Calculated properties

In the lab, unstrained ThNi2P2 (P4/nmm) shows a = 4.085, c = 9.08 Å (Guinier X-ray powder diffraction). At the DFT (r2SCAN) level, ThNi2P2 (space group P4/nmm) (+0.75% biaxial strain in the (100) plane) shows a length of lattice vector c of 9.023 Å, a density of 8.978 g/cm^3, a mean NN distance of 2.449 Å, a d_min(P–first shell) of 2.273 Å, a longest center-to-vertex distance in the P coordination polyhedron of 2.368 Å and an εzz (z normal to the (100) plane) of -0.758 %.

According to DFT (LDA), tetragonal Mn6AgZnN2 (space group No. 123) (uniaxial strain ε = +3% along [110]) has a mean atomic volume of 10.6 Å³/atom.

At the PBE+U level, an atomically thin sheet of VSSe (isotropic in-plane strain of -1%) shows a largest atomic spin magnetic moment of 1.296 μ_B, a strain-induced change in total energy of 2.064 meV atom⁻¹ and a mean in-plane stress (σxx + σyy)/2 (negative in compression) of -1.007 N/m.

According to PET-OMat-S (machine-learned potential), orthorhombic ZrTa3Si4 (space group No. 47) (remark: without LO-TO splitting) has a highest optical phonon frequency at Γ of 410 cm⁻¹.

Experiment gives unstrained NiFe (P4/mmm) a volume of 11.49 Å³/atom (diffraction). According to DFT-PBE, monoclinic NiFe (space group No. 12) (biaxially strained by -0.75% in the (100) plane) has a mean atomic volume of 11.2 Å³/atom.

Experimentally, Li2AuIn (F-43m) has a volume of 16.90 Å³/atom (diffraction). According to DFT-PBEsol, cubic Li2AuIn (space group No. 216) has a mean atomic volume of 16.6 Å³/atom.

According to DFT-PBEsol, monoclinic Li3Al2Bi2 (space group No. 12) has a formation energy from the elements of -0.21 eV per atom.

Experimentally, unstrained CdSnO3 (perovskite type, Pnma) has a density of 7.615 g/cm³ (X-ray cell volume). At the DFT-PBEsol level, rhombohedral CdSnO3 (space group No. 155) (biaxially strained by -1.6% in the (11-20) plane) shows a lattice parameter a of 5.538 Å, a length of lattice vector c of 14.19 Å, a density of 7.265 g/cm^3, a mean NN distance of 2.101 Å, a d_min(Sn–first shell) of 2.050 Å and a longest center-to-vertex distance in the Sn coordination polyhedron of 2.128 Å.